crystal & symmetry & system & method & remark & result & experiment \\
\hline
AIS & R$\bar{3}$m & - & PET-OMat-S (machine-learned potential) & - & average volume per atom 20 Å3/atom & volume = 19.76 Å³/atom (diffraction) \\
K$_{2}$SnAs$_{2}$ & C2/c & Sb$_{Sn}$ center, 1 in 6 & hybrid DFT (HSE06) & - & theoretical widest gap in the density of states around E$_{F}$ 0.760 eV; theoretical energy gap between occupied and unoccupied states 0.517 eV; total magnetic moment per cell 1 μ_B; highest spin moment of any atom 0.088 μ_B & - \\
Mo3ReS5Te2Se & Pm & - & rev-vdW-DF2 & doubtful & density of states within about 0.4 eV of the Fermi energy 0.321 states/eV per atom & - \\
chalcopyrite BeSnAs$_{2}$ & I$\bar{4}$2d & V$_{Be}$[0] center, 32-atom cell & DFT (r2SCAN) & - & theoretical widest gap in the density of states around E$_{F}$ 0.729 eV; theoretical energy gap between occupied and unoccupied states 0.000 eV & - \\
RuCoNi$_{2}$Si$_{8}$ & Cmmm & Ag$_{Ni}$ center, 1 in 4 & DFT (PBE) & - & substitutional energy 2.8 eV & - \\
ordered Sn$_{0.5}$Ge$_{0.5}$S & Pmc2$_{1}$ & 2D sheet, 2 layers & HSE06@PBE & - & theoretical bandgap energy 1.7 eV & - \\
CuAl(110) slab & P4/mmm & 10.3 Å film & RPBE+D3 & doubtful: it includes the strain energy of another functional's geometry & surface energy γ 1.6 J m-2 & - \\
LaRh$_{2}$As$_{2}$ & P4/nmm & - & DFT (PBE) & - & ΔE$_{f}$ -1.0 eV per atom & - \\
L11 NiCu(10$\bar{1}$0) slab & - & 4.3 Å film & DFT (PBEsol) & - & surface energy γ 2.4 J m-2 & - \\
HfTiS4 & P2/m & sheet, 1 layer & PBE+D3(BJ) & doubtful & CBM effective mass 0.48 m_0 & - \\
CrMnAs$_{2}$(010) slab & Pmc2$_{1}$ & 18.2 Å film & DFT (PBEsol) & doubtful & highest spin moment of any atom 2.549 μ_B & - \\
NbMoSe$_{4}$ & - & Ga$_{Nb}$ center in a sheet, 16.7% Ga & DFT (PBEsol) & doubtful & density of states within about 0.4 eV of the Fermi energy 0.483 states/eV per atom & - \\
2H-germanium(10$\bar{1}$0) slab & - & 13.9 Å film, hydrogen-capped & hybrid DFT (HSE06) & - & ionization energy 4.6 eV & - \\
Re$_{2}$Al & I4/mmm & - & DFT (PBEsol) & - & cell parameter a 2.970 Å; c 9.589 Å & a = 2.98, c = 9.58 Å (powder) \\
Na$_{6}$Mn$_{2}$C$_{2}$AsPO$_{14}$ & Pm & - & DFT (PBE) & doubtful: it includes the strain energy of another functional's geometry & mixing energy relative to Na$_{3}$MnCPO$_{7}$ and Na$_{3}$MnCAsO$_{7}$ in the P21/m structure 2.078 meV atom⁻¹ & - \\
MoSi3C4 & P3m1 & (11-20) surface, 4.6 Å film & DFT (PBEsol) & - & theoretical bandgap energy 0.0 eV & - \\
Hf2SnSiO8 & I-4m2 & - & DFT (PBE) & - & average volume per atom 12 Å3/atom & - \\
silver indium ditelluride(11$\bar{2}$0) slab & R$\bar{3}$m & 6.3 Å film & optB88-vdW & - & density of states within about 0.2 eV of the Fermi energy 0.545 states/eV per atom & - \\
ordered Ba$_{0.5}$Ca$_{0.5}$Si$_{2}$ & C222$_{1}$ & - & DFT (PBEsol) & - & theoretical bandgap energy 0.0 eV & - \\
Al$_{3}$InGa$_{2}$As$_{6}$ & P1 & - & DFT (r2SCAN) & - & ΔE$_{f}$ -0.5 eV per atom & - \\
ZnCdGeSiO6 & R3 & - & hybrid DFT (HSE06) & - & theoretical widest gap in the density of states around E$_{F}$ 4.311 eV; theoretical energy gap between occupied and unoccupied states 4.311 eV & - \\
ordered Ge$_{0.6}$Si$_{0.4}$ & R3m & - & DFT (PBE) & - & cell parameter a 3.982 Å; c 48.75 Å & - \\
Al2BP3 & P3m1 & - & DFT (r2SCAN) & - & theoretical widest gap in the density of states around E$_{F}$ 1.355 eV; theoretical energy gap between occupied and unoccupied states 1.355 eV & - \\
TiMoSi & Ima2 & Ge$_{Si}$ center, 1 in 8 & MACE-MPA-0 (machine-learned potential) & - & substitutional energy 0.7 eV & - \\
ordered Ge$_{0.1}$Si$_{0.9}$ & Cm & - & PET-MAD-S 1.6 (machine-learned potential) & - & G$_{Hill}$ 54.52 GPa; polycrystalline Young's modulus (Hill) 134.9 GPa; Hill-averaged Poisson ratio 0.237; Vickers hardness (empirical model) 8.232 GPa & - \\
ordered InSe$_{0.5}$S$_{0.5}$ & P$\bar{3}$m1 & 2D sheet, 1 layer & PBE+D3(BJ)-ATM & - & theoretical direct band gap 1.794 eV & - \\
w-boron nitride & P6$_{3}$mc & C$_{N}$ center, 4.17% C & WC & doubtful & total magnetic moment per cell 0.325 μ_B; highest spin moment of any atom 0.042 μ_B & - \\
B1 yttrium monoarsenide & - & - & DFT (r2SCAN) & - & ΔE$_{f}$ -1.8 eV per atom & formation enthalpy = -77.4 kcal/mol (NaCl structure) \\
Mg$_{2}$ZnO$_{3}$ & P$\bar{3}$m1 & Mg$_{Zn}$[0] center, 24-atom cell & HSE06@PBE & - & theoretical widest gap in the density of states around E$_{F}$ 5.217 eV; theoretical energy gap between occupied and unoccupied states 5.217 eV & - \\
HfSSe & P3m1 & 2D sheet, 3 layers & DFT-LDA & doubtful & ionization energy 6.0 eV & - \\
Ag$_{2}$Al$_{5}$ & R$\bar{3}$m & - & DFT (PBEsol) & - & density of states within about 0.4 eV of the Fermi energy 0.358 states/eV per atom & - \\
ScInAlGaO$_{6}$ & R3 & - & MACE-MPA-0 (machine-learned potential) & - & G$_{Hill}$ 80.61 GPa; polycrystalline Young's modulus (Hill) 210.8 GPa; C$_{11}$ 312.1 GPa; C$_{12}$ 144.8 GPa; C$_{13}$ 109.4 GPa; C$_{33}$ 297.7 GPa & - \\